With r²SCAN, we obtain for As2 Hf1 Ni1 Sr1 in I-4m2, no. 119 an atomic volume of 21.7 Å³ per atom.
Calculations on Fe1 Pd5 in P-62m, no. 189 with HSE yield an atomic volume of 14.7 Å³ per atom.
With PET-MAD-S 1.6 (machine-learned potential), we obtain for Al1 As1 P1 Sc1 in R3m, no. 160 ((11-20)-plane biaxial strain: -1%) an atomic volume of 24.2 Å³ per atom.
Calculations on CuAg in Fd-3m with r²SCAN yield an atomic volume of 14.6 Å³ per atom.
With BLYP, we obtain for Al3 Au2 Zn1 in P4/mmm, no. 123 an atomic volume of 18.3 Å³ per atom.
With PET-OMat-S (machine-learned potential), we obtain for Ag1 V1 Zr1 in P4/nmm, no. 129 (under an applied pressure of 2.5 GPa) an atomic volume of 17.7 Å³ per atom.
With HSE, we obtain for AgTlTe in Pnma (+1.6% biaxial strain in the (001) plane) an atomic volume of 29.0 Å³ per atom. When unstrained AgTlTe (Pnma) is measured, the volume is 27.63 Å³/atom (diffraction).
Calculations on ordered ZnSe0.5Te0.5 in P3m1, no. 156 (under an applied pressure of 1 GPa) with HSE yield an atomic volume of 25.6 Å³ per atom.
With HSE, we obtain for Hg1 Pb1 S3 Te2 Zn3 in Cm, no. 8 an atomic volume of 26.8 Å³ per atom.
With GGA-PBEsol, we obtain for Al3 As3 In1 Sb1 in P3m1, no. 156 ((10-10)-plane biaxial strain: +1.5%) an atomic volume of 26.1 Å³ per atom.
With TM, we obtain for TaTiRu3Co3 in P4mm an atomic volume of 12.9 Å³ per atom.
With r²SCAN+SOC, we obtain for As2 Ba1 Ca1 Li2 in P-3m1, no. 164 an atomic volume of 23.6 Å³ per atom.
With rVV10, we obtain for Nb2 S2 Se4 W1 in P3m1, no. 156 an atomic volume of 21.3 Å³ per atom.
With HSE, we obtain for Br1 La1 O1 in P4/nmm, no. 129 (under an applied pressure of 0.5 GPa) an atomic volume of 21.9 Å³ per atom. When Br1 La1 O1 (P4/nmm) at ambient pressure is measured, the volume is 21.31 Å³/atom (diffraction).
Calculations on As2 Cs1 K2 Rb3 in P3m1, no. 156 (under an applied pressure of 2 GPa) with PET-OMAD-S (machine-learned potential) yield an atomic volume of 35.6 Å³ per atom.
Calculations on O2 Pb1 in Pnnm, no. 58 with MACE-MPA-0 (machine-learned potential) yield an atomic volume of 14.9 Å³ per atom. In the lab, O2 Pb1 (P42/mnm) shows a volume of 13.87 Å³/atom (diffraction).